DFT results

According to HSE06, Cr1 Cs2 Te2 (Ibam) has a computed E_gap of 0.64 eV. At the r2SCAN+rVV10 level, V7SbO20 (P1) shows a computed E_gap of 1.89 eV. According to r²SCAN, In1 N4 Ti5 (P6₃/mmc) has a computed E_gap of 0.00 eV. Experimentally, Ge2Sb2Te5 (P-3m1) has an optical gap of 0.5 eV (hexagonal). According to r2SCAN+D4, trigonal Ge₂Sb₂Te₅ (remark: without spin-orbit coupling) has a computed E_gap of 0.00 eV. At the HSE06 level, As4 Cd1 Zn1 (Pc) shows a computed E_gap of 1.62 eV. According to r²SCAN, Ag1 Ca1 La1 Se3 (Pnma) has a computed E_gap of 1.60 eV. According to r²SCAN, Fe8 Ni1 Pd3 (P4/mmm) has a computed E_gap of 0.00 eV. At the HSE06 level, Cu6 Mn2 S5 (Cc) shows a computed E_gap of 1.95 eV. At the HSE06 level, Ga1 In1 Li2 P4 Zn2 (Pmm2) shows a computed E_gap of 1.75 eV. When GeS (Pnma) is measured, the band gap is 1.6 eV. According to HSE06 with spin-orbit coupling, GeS (Cmcm) has a computed E_gap of 0.86 eV. At the HSE06 level, BaB4O7 (P21212) shows a computed E_gap of 8.77 eV. In the lab, GaN (hexagonal, P63mc) shows a band gap of 3.36 eV (300 K). At the HSE06 level, 4H-GaN (P63mc) shows a computed E_gap of 3.10 eV. According to HSE06, GeSiB2As4O13 (P1) has a computed E_gap of 5.83 eV. According to HSE06, Li4Mg12Al4SiAs12 (I23) has a computed E_gap of 1.23 eV. According to DD-r2SCANH with spin-orbit coupling, Ga1 O4 V1 (Pc) has a computed E_gap of 7.01 eV. At the HSE06 level, GeB4O7 (Pmn21) shows a computed E_gap of 5.57 eV. Experiment gives Bi2O3 (P-421c) a band gap of 2.58 eV (β, tetragonal). At the DD-RSH-CAM with spin-orbit coupling level, Bi2O3 (P-421c) shows a computed E_gap of 3.08 eV. According to r2SCANh, Cu2SnSiS4 (P3121) has a computed E_gap of 2.15 eV. Experiment gives As2 S3 (amorphous, glass) an optical gap of 2.39 eV (approximate). According to HSE06, As2 S3 (R3̄m) has a computed E_gap of 1.28 eV. According to HSE06, Cd2 S1 Se3 (Pc) has a computed E_gap of 1.61 eV. According to r²SCAN, Ba2 F24 Ga4 K2 Mg7 (Fd3̄m) has a computed E_gap of 4.75 eV. According to DD-r2SCANH with spin-orbit coupling, KTlSe (Pnma) has a computed E_gap of 2.37 eV. In the lab, Cu2CdSiS4 (Pmn21) shows an optical gap of 2.52 eV (at an unstated temperature, by diffuse reflectance spectroscopy). According to HSE06, wurtz-stannite Cu₂CdSiS₄ has a computed E_gap of 2.33 eV. According to r²SCAN, Ge1 In1 Sn1 Te3 (P3m1) has a computed E_gap of 0.00 eV. According to TASK, Ag2 As1 Cd2 Ga1 Se6 (Cm) has a computed E_gap of 2.28 eV. According to G0W0 with spin-orbit coupling, Hf1 O2 S2 Ti1 (P2₁) has a computed E_gap of 2.69 eV. At the HSE06 level, K8Pd6SiSe12F6 (R-3m) shows a computed E_gap of 1.61 eV. According to DD-r2SCANH with spin-orbit coupling, F6 Sn1 Ti1 (P1) has a computed E_gap of 6.13 eV. According to HSE06, Ag1 Mg1 Te3 Y1 (R3m) has a computed E_gap of 1.94 eV. According to r²SCAN, Ba6 Mg23 Si1 (Fm3̄m) has a computed E_gap of 0.00 eV. At the HSE06 level, O5 Sr1 Ti2 (C2) shows a computed E_gap of 3.45 eV. According to HSE06, Gd1 O6 Sc1 W1 (Pna2₁) has a computed E_gap of 4.84 eV.